DFT results

Q: What does SOGGA give for Mn2Fe2PdNi3 (space group C2/m, monoclinic)?
A: The total magnetic moment per atom is 0.00 μB/atom.

Task: estimate the PBEsol result for In2BiSe (space group Fd-3m, cubic).
Answer: atomic volume 27.1 Å³ per atom

Task: estimate the HSE06 result for LuCoGaO4 (space group Cm) (at 12 GPa).
Answer: electron effective mass m* 0.40 m_e

Task: estimate the SOGGA result for PbZnS2 (space group P4/mmm, tetragonal).
Answer: density of states N(E) averaged over approximately EF ± 0.2 eV 0.194 states/eV per atom, Fermi-surface average of vF 7.779 10⁵ m/s, Voigt–Reuss–Hill shear modulus 32.43 GPa, VRH Young's modulus 84.45 GPa, stiffness matrix element C11 111.5 GPa and stiffness matrix element C12 66.53 GPa

Task: estimate the r²SCAN+rVV10 result for GeC (space group P3m1, trigonal) (under biaxial strain of -3% in the (0001) plane, other dimensions fixed).
Answer: theoretical VBM–CBM gap 0.00 eV

Task: estimate the LDA result for C6H9N3Te2 (space group P21, monoclinic) (remark: doubtful).
Answer: directionally averaged hole effective mass (harmonic mean) 2.551 m_e

Q: What does CHGNet 0.3.0 (machine-learned potential) give for A15 V3Au (space group Pm-3n, cubic) (+0.5% [001] uniaxial strain)?
A: The atomic volume is 14.5 Å³ per atom.
Experimentally, unstrained V3Au (Pm-3m) has a volume of 15.57 Å³/atom (diffraction).

Q: What does PET-MAD-S 1.6 (machine-learned potential) give for CaPtInSn (space group Cmc21, orthorhombic) (at a pressure of 2 GPa)?
A: The bulk elastic modulus is 74 GPa.

Q: What does PBEsol give for Rb2AuRhF6 (space group Fm-3m, cubic) (in the Rb2AgRhF6 lattice)?
A: The electron effective mass m* is 0.68 m_e.

Task: estimate the LDA result for Sr2GeO4 (space group Fddd) (+1.6% uniaxial strain along [100]).
Answer: theoretical VBM–CBM gap 3.32 eV

Q: What does vdW-DF-C09 give for NbWSi3C5 (space group P3m1, trigonal)?
A: The density of states N(E) averaged over approximately EF ± 0.2 eV is 0.318 states/eV per atom.

Task: estimate the optPBE-vdW result for UMn2 (space group Fd-3m) (remark: doubtful).
Answer: total magnetic moment per atom 0.61 μB/atom

Task: estimate the r²SCAN result for RbKZnTe (space group F-43m, cubic).
Answer: atomic volume 37.5 Å³ per atom

Task: estimate the MACE-MPA-0 (machine-learned potential) result for Ti3Co2PdSi3 (space group Amm2, orthorhombic).
Answer: heat of formation -0.80 eV/atom

Task: estimate the PBEsol result for Li2Ge4O9 (space group Pca21, orthorhombic).
Answer: atomic volume 11.5 Å³ per atom
As measured, it has a volume of 11.36 Å³/atom (150 K, diffraction).

Q: What does r²SCAN give for HfW3O8 (space group C222, orthorhombic)?
A: The density is 10.42 g/cm^3, the nearest-neighbor distance averaged over all atoms is 1.986 Å, the a-axis length is 5.651 Å, the lattice parameter b is 8.549 Å, the unit-cell parameter c is 5.662 Å and the ⟨d⟩ from the W site to its 6 NNs is 2.033 Å.

Task: estimate the HSE06 result for La3Sb2Te (space group P-3m1, trigonal).
Answer: atomic volume 34.5 Å³ per atom

Q: What does rVV10 give for Pt4Ni3 (space group R3, rhombohedral) (non-spin-polarized)?
A: The atomic volume is 14.1 Å³ per atom.

Task: estimate the LAK result for Ca2HfTiO6 (space group I4/m, tetragonal) (+2.4% strain along the [100] axis, no transverse cell relaxation).
Answer: theoretical smallest valence-to-conduction band gap at the same k-point 3.585 eV

Q: What does rMS-RPBEl give for PtNi4Al5 (space group P4/m, tetragonal) (biaxially strained by -1% in the (001) plane)?
A: The density of states N(E) averaged over approximately EF ± 0.2 eV is 0.402 states/eV per atom.

Q: What does r²SCAN give for In2Cu2Hf2Se5S (space group Pm, monoclinic) (-3% [100] uniaxial strain)?
A: The a-axis length is 8.464 Å, the lattice parameter b is 3.823 Å, the unit-cell parameter c is 9.412 Å, the density is 6.631 g/cm^3, the nearest-neighbor distance averaged over all atoms is 2.615 Å and the shortest Cu nearest-neighbour distance is 2.295 Å.

Task: estimate the HSE06 result for AuCuFe2O4 (space group P-6m2).
Answer: theoretical VBM–CBM gap 0.99 eV

Task: estimate the r²SCAN result for Pd8CuNiIn6 (space group I4/mmm, tetragonal).
Answer: heat of formation -0.44 eV/atom

Q: What does HSE12s give for MgYIr4 (space group F-43m)?
A: The theoretical VBM–CBM gap is 0.00 eV.